DFT results

SiO2 in Pnma by HSE06 -> calculated lowest direct bandgap 8.214 eV; vs measured: SiO2 (P42/mnm): optical gap = 8.75 eV (single crystal, 290 K, optical absorption threshold)
ScAl3N4 in P3m1, -3% biaxial strain in the (0001) plane, other dimensions held by mTASK -> calculated lowest direct bandgap 4.250 eV